Relaxed structures from a DFT study of Ag on W's site in WS2 (P63/mmc)

They can include metastable forms and reference structures, such as a clean host or a free molecule. Learned potentials proposed many of the starting structures, and made any amorphous part.

A periodic cell (1 Ag, 36 S and 17 W atoms, charge +1), relaxed in r2SCAN+rVV10 with forces of up to 0.17 eV/Å left:
54
Lattice="9.5115 0 0 4.7557 8.2372 0 0 0 12.4942" pbc="T T T"
S 1.782 0.776 1.477
S 4.778 0.89 1.519
S 9.447 3.787 1.528
S 7.941 6.408 1.495
S 11.061 6.41 1.53
S 7.86 0.93 1.56
S 3.085 3.634 1.577
S 6.28 3.678 1.558
S 4.729 6.424 1.558
Ag 9.583 1.501 3.123
W 3.211 1.767 3.105
W 6.244 1.867 3.135
W 4.693 4.582 3.112
W 7.832 4.635 3.107
W 10.986 4.628 3.118
W 6.422 7.23 3.109
W 9.499 7.31 3.11
W 12.608 7.311 3.092
S 3.084 3.633 4.643
S 4.718 6.436 4.649
S 1.745 0.789 4.713
S 4.74 0.881 4.709
S 7.839 0.959 4.653
S 6.278 3.697 4.682
S 9.465 3.795 4.701
S 7.946 6.39 4.727
S 11.078 6.433 4.686
S 3.168 1.833 7.799
S 6.339 1.83 7.795
S 9.509 1.832 7.795
S 4.746 4.579 7.796
S 7.921 4.576 7.798
S 11.092 4.579 7.796
S 6.336 7.32 7.8
S 9.509 7.324 7.799
S 12.676 7.325 7.795
W 1.585 0.922 9.356
W 4.76 0.921 9.355
W 7.928 0.92 9.355
W 3.169 3.668 9.356
W 6.339 3.668 9.354
W 9.513 3.667 9.355
W 4.753 6.413 9.356
W 7.927 6.41 9.355
W 11.099 6.413 9.357
S 3.168 1.833 10.913
S 6.34 1.832 10.912
S 9.508 1.832 10.915
S 4.748 4.578 10.915
S 7.92 4.576 10.912
S 11.092 4.578 10.915
S 6.335 7.319 10.911
S 9.509 7.322 10.913
S 12.675 7.327 10.917

A periodic cell (1 Ag, 36 S and 17 W atoms, charge -1), relaxed in r2SCAN+rVV10:
54
Lattice="9.5115 0 0 4.7557 8.2372 0 0 0 12.4942" pbc="T T T"
S 1.702 0.789 1.535
S 7.832 0.857 1.495
S 9.466 3.834 1.531
S 7.942 6.418 1.512
S 4.732 0.906 1.556
S 3.096 3.618 1.613
S 6.333 3.659 1.559
S 4.751 6.393 1.556
S 11.075 6.394 1.554
W 6.314 1.806 3.078
W 4.727 4.555 3.116
W 7.879 4.672 3.118
W 6.396 7.227 3.116
W 9.505 7.319 3.119
W 12.653 7.304 3.076
W 3.174 1.741 3.154
W 11.021 4.625 3.153
Ag 9.726 1.957 3.379
S 7.908 0.902 4.625
S 4.807 0.908 4.68
S 3.127 3.636 4.673
S 6.337 3.64 4.651
S 4.735 6.406 4.652
S 7.942 6.417 4.729
S 11.116 6.455 4.679
S 1.811 0.737 4.819
S 9.473 3.951 4.82
S 3.168 1.827 7.83
S 6.338 1.827 7.831
S 9.508 1.827 7.827
S 4.75 4.572 7.83
S 7.918 4.574 7.834
S 11.093 4.575 7.83
S 6.335 7.315 7.835
S 9.507 7.319 7.832
S 12.678 7.321 7.83
W 1.586 0.915 9.39
W 4.756 0.917 9.392
W 7.927 0.916 9.393
W 3.169 3.66 9.391
W 6.339 3.66 9.393
W 9.511 3.663 9.39
W 4.754 6.406 9.392
W 7.925 6.407 9.394
W 11.099 6.408 9.392
S 3.166 1.825 10.953
S 6.338 1.825 10.955
S 9.509 1.828 10.953
S 4.748 4.57 10.953
S 7.922 4.571 10.952
S 11.092 4.572 10.952
S 6.335 7.319 10.953
S 9.51 7.319 10.953
S 12.678 7.32 10.954

A periodic cell (WS2), relaxed in HSE06:
{"group": "P2_1/m", "cell": {"a": 3.17, "b": 12.494, "c": 3.17, "beta": 120.0}, "sites": [["S", "4f", 0.3333, 0.6261, 0.6666], ["W", "2e", 0.3348, 0.25, 0.666]]}

The host's own cell (WS2), relaxed in HSE06 with the lattice held:
{"group": "P6_3/mmc", "cell": {"a": 3.17, "c": 12.494}, "sites": [["S", "4f", "1/3", "2/3", 0.6259], ["W", "2c", "1/3", "2/3", 0.25]]}

A periodic cell (1 Ag, 36 S and 17 W atoms, charge +1), relaxed in HSE06:
54
Lattice="9.5115 0 0 4.7557 8.2372 0 0 0 12.4942" pbc="T T T"
S 1.796 0.774 1.477
S 7.754 0.812 1.502
S 9.495 3.915 1.484
S 4.778 0.904 1.598
S 6.36 3.648 1.624
S 3.158 3.654 1.598
S 4.758 6.42 1.618
S 7.938 6.414 1.576
S 11.092 6.426 1.591
Ag 9.529 1.841 2.736
W 3.172 1.775 3.119
W 4.748 4.566 3.146
W 11.055 4.608 3.124
W 9.51 7.321 3.147
W 12.633 7.327 3.149
W 6.327 1.78 3.166
W 7.948 4.632 3.16
W 6.4 7.308 3.157
S 1.68 0.821 4.711
S 4.737 0.915 4.686
S 7.823 0.854 4.733
S 3.136 3.64 4.659
S 6.357 3.651 4.689
S 9.489 3.806 4.721
S 4.752 6.421 4.682
S 7.941 6.415 4.721
S 11.093 6.402 4.688
S 3.17 1.826 7.799
S 6.341 1.826 7.798
S 9.512 1.829 7.801
S 4.755 4.575 7.796
S 7.928 4.575 7.797
S 11.094 4.574 7.796
S 6.341 7.323 7.798
S 9.51 7.322 7.798
S 12.682 7.324 7.797
W 1.591 0.919 9.348
W 4.761 0.919 9.345
W 7.932 0.919 9.346
W 3.176 3.664 9.342
W 6.346 3.664 9.341
W 9.516 3.666 9.346
W 4.761 6.411 9.343
W 7.93 6.41 9.343
W 11.102 6.41 9.342
S 3.172 1.831 10.892
S 6.34 1.832 10.891
S 9.511 1.831 10.896
S 4.756 4.575 10.889
S 7.922 4.577 10.889
S 11.099 4.578 10.889
S 6.341 7.319 10.891
S 9.511 7.319 10.89
S 12.681 7.319 10.89

A periodic cell (1 Ag, 36 S and 17 W atoms, net moment 3 μB), relaxed in HSE06:
54
Lattice="9.5115 0 0 4.7557 8.2372 0 0 0 12.4942" pbc="T T T"
S 1.727 0.827 1.516
S 7.788 0.843 1.501
S 4.756 0.902 1.549
S 9.5 3.82 1.525
S 7.946 6.42 1.534
S 11.084 6.415 1.547
S 3.155 3.656 1.58
S 6.356 3.66 1.576
S 4.757 6.42 1.574
Ag 9.454 1.688 3.097
W 3.201 1.796 3.111
W 6.298 1.808 3.109
W 4.755 4.577 3.11
W 7.94 4.643 3.111
W 11.071 4.621 3.112
W 6.403 7.289 3.109
W 9.511 7.32 3.11
W 12.634 7.295 3.107
S 3.157 3.656 4.641
S 6.355 3.659 4.643
S 4.757 6.421 4.643
S 1.727 0.827 4.703
S 7.797 0.848 4.707
S 4.758 0.901 4.67
S 9.501 3.822 4.698
S 7.946 6.421 4.686
S 11.087 6.417 4.672
S 3.172 1.833 7.809
S 6.342 1.833 7.809
S 9.513 1.833 7.807
S 4.757 4.578 7.808
S 7.927 4.578 7.808
S 11.098 4.578 7.807
S 6.342 7.324 7.809
S 9.513 7.325 7.809
S 12.683 7.324 7.809
W 1.591 0.922 9.357
W 4.761 0.922 9.357
W 7.933 0.922 9.356
W 3.176 3.667 9.356
W 6.347 3.668 9.356
W 9.517 3.667 9.355
W 4.762 6.412 9.356
W 7.931 6.412 9.356
W 11.103 6.412 9.356
S 3.172 1.833 10.904
S 6.342 1.833 10.904
S 9.513 1.833 10.905
S 4.757 4.578 10.905
S 7.928 4.578 10.903
S 11.098 4.578 10.904
S 6.342 7.323 10.903
S 9.513 7.323 10.903
S 12.683 7.323 10.903

A periodic cell (1 Ag, 36 S and 17 W atoms, charge -1), relaxed in HSE06:
54
Lattice="9.5115 0 0 4.7557 8.2372 0 0 0 12.4942" pbc="T T T"
S 1.822 0.729 1.443
S 9.471 3.962 1.445
S 7.945 6.418 1.529
S 4.808 0.907 1.579
S 7.901 0.899 1.64
S 3.122 3.634 1.589
S 6.334 3.639 1.611
S 4.733 6.405 1.611
S 11.114 6.458 1.579
Ag 9.727 1.957 2.869
W 3.179 1.734 3.094
W 4.722 4.553 3.132
W 11.017 4.632 3.095
W 7.875 4.675 3.13
W 6.4 7.223 3.128
W 9.506 7.319 3.129
W 6.312 1.803 3.17
W 12.648 7.303 3.172
S 3.09 3.614 4.621
S 1.711 0.782 4.698
S 4.733 0.903 4.683
S 7.826 0.852 4.741
S 6.33 3.659 4.675
S 9.465 3.844 4.703
S 4.75 6.392 4.676
S 7.944 6.418 4.725
S 11.074 6.395 4.684
S 3.166 1.827 7.8
S 6.338 1.827 7.798
S 9.51 1.828 7.799
S 4.749 4.572 7.8
S 7.922 4.572 7.8
S 11.092 4.573 7.799
S 6.336 7.32 7.801
S 9.509 7.322 7.8
S 12.678 7.321 7.797
W 4.757 0.918 9.349
W 7.928 0.917 9.347
W 3.17 3.661 9.349
W 6.34 3.661 9.348
W 9.512 3.663 9.349
W 4.755 6.407 9.347
W 7.926 6.407 9.347
W 11.099 6.408 9.348
W 1.587 0.916 9.351
S 3.168 1.827 10.899
S 6.34 1.827 10.898
S 9.508 1.828 10.9
S 4.751 4.572 10.897
S 7.92 4.574 10.894
S 11.094 4.575 10.897
S 6.336 7.315 10.895
S 9.509 7.318 10.896
S 12.679 7.32 10.897

A periodic cell (1 Ag, 36 S and 17 W atoms, charge -2, net moment 1 μB), relaxed in HSE06:
54
Lattice="9.5115 0 0 4.7557 8.2372 0 0 0 12.4942" pbc="T T T"
S 1.731 0.773 1.501
S 7.856 0.863 1.547
S 9.475 3.908 1.481
S 7.939 6.428 1.539
S 4.764 0.914 1.567
S 3.118 3.629 1.603
S 6.348 3.645 1.592
S 4.746 6.386 1.583
S 11.097 6.431 1.563
W 3.175 1.748 3.121
W 6.323 1.795 3.116
Ag 9.708 2.009 3.137
W 4.734 4.55 3.119
W 11.034 4.64 3.121
W 7.912 4.671 3.119
W 6.383 7.245 3.118
W 9.508 7.327 3.118
W 12.66 7.292 3.116
S 3.12 3.63 4.638
S 6.348 3.643 4.644
S 1.738 0.767 4.743
S 4.77 0.913 4.67
S 7.862 0.862 4.682
S 4.746 6.387 4.652
S 7.939 6.428 4.698
S 11.1 6.434 4.674
S 9.475 3.917 4.766
S 3.167 1.827 7.817
S 6.339 1.826 7.817
S 9.509 1.828 7.816
S 4.751 4.572 7.818
S 7.921 4.574 7.818
S 11.093 4.574 7.817
S 6.337 7.319 7.819
S 9.508 7.321 7.819
S 12.678 7.322 7.816
W 1.587 0.915 9.368
W 4.757 0.918 9.368
W 7.927 0.916 9.368
W 3.169 3.66 9.368
W 6.341 3.66 9.368
W 9.512 3.664 9.367
W 4.755 6.408 9.367
W 7.925 6.407 9.368
W 11.1 6.407 9.367
S 3.167 1.826 10.919
S 6.34 1.825 10.92
S 9.508 1.829 10.919
S 4.751 4.572 10.917
S 7.922 4.573 10.916
S 11.094 4.574 10.917
S 6.337 7.319 10.918
S 9.51 7.318 10.917
S 12.678 7.32 10.919

A periodic cell (1 Ag, 36 S and 17 W atoms, charge -3), relaxed in HSE06 with forces of up to 0.16 eV/Å left:
54
Lattice="9.5115 0 0 4.7557 8.2372 0 0 0 12.4942" pbc="T T T"
S 1.743 0.766 1.5
S 7.847 0.86 1.55
S 9.472 3.894 1.484
S 7.954 6.428 1.546
S 4.768 0.922 1.579
S 3.144 3.648 1.599
S 6.35 3.658 1.59
S 4.757 6.416 1.6
S 11.1 6.427 1.554
W 3.186 1.785 3.125
W 6.328 1.815 3.121
Ag 9.79 1.996 3.119
W 4.748 4.57 3.124
W 11.068 4.643 3.121
W 7.925 4.67 3.118
W 6.421 7.265 3.129
W 9.519 7.315 3.123
W 12.642 7.296 3.124
S 3.142 3.651 4.647
S 4.772 0.919 4.668
S 7.853 0.858 4.691
S 6.353 3.657 4.651
S 9.472 3.876 4.741
S 4.756 6.413 4.653
S 7.959 6.42 4.7
S 11.099 6.422 4.691
S 1.759 0.757 4.769
S 3.178 1.836 7.816
S 6.352 1.833 7.816
S 9.52 1.836 7.819
S 4.764 4.582 7.819
S 7.934 4.582 7.818
S 11.103 4.581 7.816
S 6.349 7.326 7.818
S 9.52 7.328 7.819
S 12.688 7.328 7.815
W 1.6 0.922 9.369
W 4.767 0.929 9.37
W 7.936 0.922 9.37
W 3.178 3.668 9.37
W 6.355 3.666 9.37
W 9.524 3.674 9.37
W 4.767 6.418 9.37
W 7.935 6.414 9.37
W 11.112 6.41 9.371
S 3.177 1.833 10.924
S 6.351 1.832 10.925
S 9.52 1.835 10.921
S 4.764 4.58 10.921
S 7.933 4.582 10.922
S 11.105 4.58 10.925
S 6.351 7.328 10.923
S 9.521 7.327 10.922
S 12.689 7.33 10.925

A periodic cell (1 Ag, 36 S and 17 W atoms, charge -4, net moment 1 μB), relaxed in HSE06 with forces of up to 0.10 eV/Å left:
54
Lattice="9.5115 0 0 4.7557 8.2372 0 0 0 12.4942" pbc="T T T"
S 1.754 0.776 1.492
S 9.48 3.893 1.477
S 7.958 6.431 1.549
S 4.774 0.921 1.571
S 7.854 0.873 1.558
S 3.151 3.651 1.602
S 6.355 3.662 1.593
S 4.764 6.421 1.598
S 11.107 6.43 1.563
W 3.202 1.782 3.124
W 6.321 1.815 3.122
Ag 9.787 1.987 3.122
W 4.755 4.575 3.123
W 11.07 4.639 3.121
W 7.927 4.669 3.118
W 6.42 7.27 3.128
W 9.523 7.327 3.123
W 12.654 7.305 3.125
S 3.15 3.652 4.644
S 6.359 3.662 4.649
S 4.777 0.919 4.677
S 7.855 0.868 4.689
S 4.763 6.417 4.654
S 7.963 6.423 4.697
S 11.106 6.425 4.682
S 1.766 0.768 4.772
S 9.48 3.879 4.751
S 3.18 1.843 7.82
S 6.356 1.837 7.833
S 9.529 1.843 7.834
S 4.775 4.59 7.826
S 7.936 4.582 7.824
S 11.115 4.582 7.826
S 6.349 7.331 7.826
S 9.527 7.331 7.837
S 12.691 7.327 7.819
W 1.611 0.922 9.37
W 4.762 0.937 9.371
W 7.951 0.913 9.37
W 3.199 3.677 9.37
W 6.357 3.676 9.37
W 9.535 3.69 9.37
W 4.768 6.426 9.369
W 7.929 6.413 9.37
W 11.122 6.41 9.37
S 3.178 1.842 10.92
S 6.357 1.836 10.909
S 9.529 1.842 10.905
S 4.775 4.59 10.913
S 7.935 4.582 10.915
S 11.117 4.582 10.914
S 6.351 7.332 10.915
S 9.528 7.328 10.904
S 12.692 7.326 10.92

A periodic cell (1 Ag, 36 S and 17 W atoms, charge -3), relaxed in HSE06:
54
Lattice="9.5115 0 0 4.7557 8.2372 0 0 0 12.4942" pbc="T T T"
S 1.716 0.789 1.5
S 7.861 0.867 1.548
S 9.481 3.903 1.459
S 7.931 6.429 1.548
S 4.76 0.906 1.551
S 3.123 3.629 1.603
S 6.349 3.646 1.592
S 4.75 6.385 1.586
S 11.094 6.435 1.553
W 3.195 1.752 3.123
W 6.302 1.79 3.112
Ag 9.702 2.016 3.138
W 4.736 4.55 3.119
W 11.049 4.649 3.119
W 7.916 4.66 3.115
W 6.37 7.249 3.124
W 9.508 7.33 3.118
W 12.654 7.279 3.118
S 3.123 3.632 4.637
S 6.353 3.644 4.638
S 4.77 0.905 4.686
S 7.872 0.868 4.674
S 4.746 6.383 4.656
S 7.936 6.423 4.69
S 11.095 6.435 4.682
S 1.732 0.779 4.76
S 9.482 3.906 4.778
S 3.168 1.826 7.815
S 6.339 1.825 7.815
S 9.509 1.828 7.814
S 4.752 4.573 7.816
S 7.922 4.573 7.816
S 11.092 4.574 7.815
S 6.336 7.319 7.816
S 9.507 7.321 7.817
S 12.679 7.324 7.812
W 1.586 0.915 9.367
W 4.757 0.917 9.369
W 7.928 0.916 9.368
W 3.17 3.66 9.368
W 6.341 3.659 9.368
W 9.511 3.663 9.368
W 4.755 6.408 9.368
W 7.924 6.406 9.368
W 11.1 6.408 9.366
S 3.166 1.825 10.922
S 6.341 1.824 10.924
S 9.509 1.828 10.921
S 4.752 4.572 10.919
S 7.922 4.572 10.918
S 11.093 4.574 10.919
S 6.337 7.32 10.92
S 9.51 7.317 10.919
S 12.678 7.321 10.921

A periodic cell (1 Ag, 36 S and 17 W atoms, charge -1, net moment 2 μB), relaxed in HSE06:
54
Lattice="9.5115 0 0 4.7557 8.2372 0 0 0 12.4942" pbc="T T T"
S 1.763 0.779 1.48
S 7.783 0.821 1.501
S 9.491 3.891 1.49
S 4.769 0.911 1.583
S 3.147 3.649 1.594
S 6.355 3.647 1.601
S 4.752 6.412 1.597
S 7.941 6.417 1.558
S 11.094 6.422 1.572
Ag 9.565 1.878 2.914
W 3.174 1.775 3.114
W 6.324 1.791 3.136
W 4.747 4.564 3.126
W 7.94 4.64 3.13
W 11.056 4.62 3.121
W 6.397 7.292 3.126
W 9.51 7.319 3.127
W 12.638 7.308 3.129
S 3.14 3.642 4.646
S 1.705 0.809 4.714
S 7.81 0.84 4.726
S 4.747 0.914 4.667
S 6.354 3.648 4.659
S 9.492 3.836 4.723
S 4.752 6.415 4.656
S 7.939 6.418 4.696
S 11.092 6.412 4.678
S 3.169 1.829 7.803
S 6.341 1.828 7.802
S 9.512 1.829 7.803
S 4.755 4.575 7.803
S 7.926 4.574 7.803
S 11.095 4.574 7.802
S 6.34 7.322 7.804
S 9.511 7.322 7.803
S 12.681 7.322 7.802
W 1.589 0.918 9.354
W 4.76 0.919 9.352
W 7.93 0.918 9.352
W 3.174 3.663 9.352
W 6.344 3.663 9.351
W 9.515 3.664 9.352
W 4.759 6.409 9.352
W 7.929 6.409 9.351
W 11.102 6.409 9.351
S 3.171 1.829 10.902
S 6.34 1.829 10.901
S 9.511 1.83 10.903
S 4.755 4.574 10.901
S 7.924 4.575 10.899
S 11.097 4.576 10.899
S 6.34 7.319 10.9
S 9.511 7.32 10.899
S 12.681 7.32 10.9

A periodic cell (1 Ag, 36 S and 17 W atoms, charge -1, net moment 4 μB), relaxed in HSE06 with forces of up to 0.16 eV/Å left:
54
Lattice="9.5115 0 0 4.7557 8.2372 0 0 0 12.4942" pbc="T T T"
S 1.718 0.839 1.515
S 7.785 0.837 1.478
S 4.758 0.898 1.541
S 9.51 3.804 1.523
S 7.941 6.415 1.547
S 11.083 6.417 1.545
S 3.15 3.651 1.585
S 6.35 3.667 1.575
S 4.763 6.409 1.574
Ag 9.412 1.726 3.05
W 3.214 1.796 3.119
W 6.293 1.813 3.105
W 4.75 4.571 3.112
W 7.931 4.625 3.116
W 11.083 4.627 3.122
W 6.386 7.296 3.111
W 9.513 7.323 3.115
W 12.644 7.29 3.105
S 6.35 3.66 4.646
S 4.759 6.413 4.645
S 1.707 0.845 4.707
S 4.773 0.898 4.684
S 7.828 0.862 4.697
S 3.157 3.654 4.65
S 9.509 3.809 4.714
S 7.939 6.418 4.682
S 11.093 6.43 4.682
S 3.173 1.831 7.806
S 6.343 1.831 7.808
S 9.514 1.832 7.806
S 4.758 4.578 7.806
S 7.929 4.577 7.806
S 11.098 4.577 7.804
S 6.343 7.324 7.806
S 9.513 7.324 7.807
S 12.685 7.325 7.806
W 1.592 0.92 9.356
W 4.762 0.921 9.357
W 7.934 0.921 9.357
W 3.177 3.666 9.355
W 6.347 3.667 9.356
W 9.518 3.667 9.356
W 4.762 6.412 9.357
W 7.931 6.411 9.356
W 11.104 6.411 9.355
S 3.172 1.832 10.906
S 6.344 1.832 10.907
S 9.515 1.833 10.907
S 4.758 4.577 10.906
S 7.929 4.577 10.906
S 11.099 4.578 10.905
S 6.344 7.323 10.906
S 9.514 7.322 10.905
S 12.684 7.323 10.905

A periodic cell (1 Ag, 36 S and 17 W atoms, charge +1, net moment 2 μB), relaxed in HSE06 with forces of up to 0.14 eV/Å left:
54
Lattice="9.5115 0 0 4.7557 8.2372 0 0 0 12.4942" pbc="T T T"
S 1.734 0.802 1.509
S 7.852 0.87 1.542
S 9.49 3.864 1.512
S 7.949 6.426 1.524
S 4.767 0.906 1.558
S 3.123 3.635 1.596
S 6.354 3.658 1.585
S 4.756 6.4 1.575
S 11.092 6.429 1.555
W 3.184 1.757 3.121
W 6.312 1.803 3.119
W 4.74 4.559 3.117
W 11.038 4.632 3.119
W 7.92 4.67 3.121
W 6.399 7.261 3.11
W 9.513 7.328 3.117
W 12.651 7.296 3.113
Ag 9.499 1.819 3.155
S 3.126 3.638 4.643
S 1.739 0.804 4.724
S 4.771 0.904 4.679
S 7.85 0.868 4.687
S 6.352 3.658 4.652
S 9.493 3.884 4.741
S 4.756 6.402 4.652
S 7.944 6.432 4.709
S 11.095 6.433 4.678
S 3.172 1.83 7.822
S 6.341 1.83 7.822
S 9.513 1.831 7.819
S 4.755 4.575 7.821
S 7.925 4.577 7.821
S 11.097 4.577 7.82
S 6.341 7.321 7.823
S 9.511 7.324 7.822
S 12.683 7.323 7.82
W 1.591 0.92 9.369
W 4.761 0.92 9.37
W 7.933 0.921 9.368
W 3.175 3.665 9.368
W 6.345 3.666 9.368
W 9.517 3.667 9.367
W 4.76 6.411 9.369
W 7.931 6.411 9.368
W 11.102 6.412 9.367
S 3.17 1.83 10.917
S 6.343 1.831 10.916
S 9.512 1.832 10.916
S 4.755 4.576 10.916
S 7.926 4.577 10.914
S 11.097 4.578 10.914
S 6.341 7.322 10.915
S 9.513 7.321 10.915
S 12.681 7.322 10.915

A periodic cell (1 Ag, 36 S and 17 W atoms, charge -2, net moment 3 μB), relaxed in HSE06 with forces of up to 0.17 eV/Å left:
54
Lattice="9.5115 0 0 4.7557 8.2372 0 0 0 12.4942" pbc="T T T"
S 1.723 0.814 1.515
S 4.779 0.904 1.547
S 9.494 3.844 1.506
S 7.952 6.425 1.54
S 7.868 0.88 1.574
S 3.146 3.648 1.6
S 6.35 3.657 1.595
S 4.755 6.403 1.589
S 11.095 6.433 1.554
W 3.232 1.775 3.121
W 6.301 1.81 3.126
Ag 9.805 1.988 3.123
W 4.748 4.567 3.123
W 7.897 4.667 3.124
W 11.076 4.654 3.122
W 6.393 7.242 3.123
W 9.515 7.329 3.123
W 12.655 7.292 3.122
S 3.145 3.647 4.645
S 1.717 0.815 4.727
S 4.773 0.902 4.7
S 7.867 0.88 4.675
S 6.349 3.659 4.654
S 9.493 3.844 4.737
S 4.755 6.404 4.657
S 7.95 6.428 4.706
S 11.099 6.434 4.691
S 3.179 1.835 7.821
S 6.35 1.834 7.818
S 9.519 1.836 7.818
S 4.762 4.581 7.82
S 7.933 4.58 7.821
S 11.104 4.581 7.819
S 6.347 7.327 7.822
S 9.519 7.329 7.821
S 12.69 7.33 7.818
W 1.597 0.924 9.37
W 4.769 0.925 9.371
W 7.939 0.924 9.37
W 3.182 3.669 9.37
W 6.352 3.668 9.37
W 9.523 3.67 9.37
W 4.766 6.415 9.37
W 7.937 6.415 9.37
W 11.111 6.416 9.369
S 3.178 1.835 10.921
S 6.351 1.833 10.922
S 9.519 1.836 10.922
S 4.763 4.58 10.92
S 7.933 4.58 10.919
S 11.105 4.582 10.919
S 6.347 7.327 10.919
S 9.521 7.326 10.919
S 12.689 7.329 10.922

A periodic cell (1 Ag, 36 S and 17 W atoms, charge -2, net moment 1 μB), relaxed in HSE06 with forces of up to 0.17 eV/Å left:
54
Lattice="9.5115 0 0 4.7557 8.2372 0 0 0 12.4942" pbc="T T T"
S 1.766 0.766 1.491
S 9.479 3.904 1.492
S 7.952 6.425 1.542
S 4.781 0.915 1.571
S 7.865 0.88 1.56
S 3.126 3.636 1.603
S 6.346 3.656 1.592
S 4.754 6.402 1.589
S 11.109 6.438 1.568
W 3.19 1.75 3.123
W 6.326 1.811 3.123
Ag 9.776 1.984 3.124
W 4.738 4.561 3.123
W 11.039 4.641 3.123
W 7.907 4.669 3.124
W 6.4 7.251 3.121
W 9.52 7.328 3.123
W 12.666 7.308 3.123
S 3.126 3.636 4.642
S 4.783 0.914 4.675
S 7.866 0.876 4.687
S 6.346 3.656 4.654
S 4.755 6.403 4.656
S 7.951 6.426 4.703
S 11.108 6.436 4.678
S 1.765 0.766 4.752
S 9.479 3.905 4.756
S 3.179 1.835 7.819
S 6.35 1.835 7.819
S 9.521 1.836 7.819
S 4.762 4.58 7.82
S 7.933 4.582 7.82
S 11.104 4.582 7.818
S 6.349 7.327 7.821
S 9.52 7.329 7.82
S 12.69 7.329 7.817
W 1.599 0.923 9.37
W 4.769 0.926 9.371
W 7.939 0.924 9.37
W 3.181 3.668 9.37
W 6.353 3.668 9.37
W 9.524 3.672 9.37
W 4.767 6.416 9.37
W 7.937 6.415 9.37
W 11.111 6.415 9.37
S 3.179 1.834 10.922
S 6.351 1.834 10.923
S 9.52 1.836 10.921
S 4.763 4.58 10.92
S 7.934 4.581 10.919
S 11.105 4.582 10.921
S 6.349 7.326 10.921
S 9.521 7.326 10.92
S 12.69 7.328 10.922

A periodic cell (1 Ag, 36 S and 17 W atoms, net moment 1 μB), relaxed in HSE06 with forces of up to 0.11 eV/Å left:
54
Lattice="9.5115 0 0 4.7557 8.2372 0 0 0 12.4942" pbc="T T T"
S 1.687 0.812 1.535
S 9.499 3.931 1.494
S 7.936 6.441 1.534
S 7.91 0.84 1.58
S 4.774 0.905 1.557
S 3.11 3.614 1.606
S 6.379 3.628 1.603
S 4.758 6.334 1.566
S 11.092 6.439 1.554
W 3.174 1.722 3.116
W 6.327 1.767 3.125
W 4.745 4.519 3.122
W 7.931 4.696 3.13
W 11.049 4.655 3.128
W 6.34 7.227 3.112
W 12.69 7.237 3.117
W 9.509 7.341 3.122
Ag 9.394 2.074 3.155
S 3.114 3.61 4.639
S 6.373 3.629 4.65
S 1.673 0.821 4.685
S 7.903 0.839 4.666
S 4.766 0.905 4.686
S 4.759 6.34 4.667
S 11.099 6.449 4.691
S 7.928 6.454 4.709
S 9.5 3.96 4.782
S 3.172 1.825 7.823
S 6.343 1.825 7.823
S 9.514 1.827 7.822
S 4.756 4.569 7.823
S 7.925 4.573 7.825
S 11.1 4.573 7.824
S 6.341 7.318 7.824
S 9.513 7.32 7.824
S 12.685 7.319 7.824
W 1.591 0.916 9.372
W 4.761 0.916 9.371
W 7.934 0.916 9.372
W 3.177 3.659 9.372
W 6.346 3.659 9.371
W 9.518 3.662 9.37
W 4.762 6.405 9.371
W 7.931 6.408 9.371
W 11.104 6.408 9.371
S 3.172 1.825 10.921
S 6.344 1.825 10.92
S 9.514 1.829 10.921
S 4.757 4.569 10.92
S 7.926 4.573 10.917
S 11.1 4.573 10.918
S 6.342 7.317 10.919
S 9.514 7.319 10.918
S 12.685 7.318 10.919

A periodic cell (WS2), relaxed in DD-RSH-CAM:
{"group": "P2_1/m", "cell": {"a": 3.17, "b": 12.494, "c": 3.17, "beta": 120.0}, "sites": [["S", "4f", 0.3334, 0.6262, 0.6665], ["W", "2e", 0.3347, 0.25, 0.6661]]}

The host's own cell (WS2), relaxed in DD-RSH-CAM with the lattice held:
{"group": "P6_3/mmc", "cell": {"a": 3.17, "c": 12.494}, "sites": [["S", "4f", "1/3", "2/3", 0.6258], ["W", "2c", "1/3", "2/3", 0.25]]}

A periodic cell (1 Ag, 36 S and 17 W atoms, charge +1), relaxed in DD-RSH-CAM with forces of up to 0.13 eV/Å left:
54
Lattice="9.5115 0 0 4.7557 8.2372 0 0 0 12.4942" pbc="T T T"
S 1.801 0.77 1.472
S 7.752 0.811 1.497
S 9.494 3.922 1.479
S 4.779 0.906 1.597
S 6.359 3.649 1.62
S 3.159 3.654 1.594
S 4.758 6.419 1.614
S 7.937 6.414 1.573
S 11.094 6.426 1.589
Ag 9.531 1.842 2.738
W 3.171 1.777 3.119
W 4.748 4.566 3.145
W 11.057 4.606 3.124
W 9.51 7.321 3.146
W 12.637 7.327 3.149
W 6.329 1.784 3.167
W 7.945 4.63 3.161
W 6.397 7.306 3.158
S 1.681 0.82 4.715
S 4.738 0.916 4.688
S 7.824 0.855 4.736
S 3.137 3.641 4.664
S 6.355 3.652 4.694
S 9.489 3.808 4.725
S 4.753 6.419 4.687
S 7.941 6.415 4.724
S 11.094 6.403 4.689
S 3.17 1.826 7.797
S 6.341 1.825 7.796
S 9.512 1.829 7.799
S 4.755 4.574 7.794
S 7.928 4.574 7.795
S 11.093 4.573 7.795
S 6.341 7.323 7.796
S 9.509 7.321 7.796
S 12.682 7.323 7.795
W 1.591 0.918 9.348
W 4.761 0.919 9.345
W 7.932 0.919 9.346
W 3.176 3.664 9.342
W 6.346 3.664 9.34
W 9.516 3.665 9.346
W 4.761 6.411 9.343
W 7.93 6.41 9.343
W 11.102 6.41 9.341
S 3.171 1.831 10.894
S 6.339 1.832 10.893
S 9.51 1.83 10.898
S 4.755 4.574 10.891
S 7.921 4.577 10.891
S 11.099 4.578 10.891
S 6.34 7.318 10.893
S 9.511 7.318 10.893
S 12.68 7.318 10.892
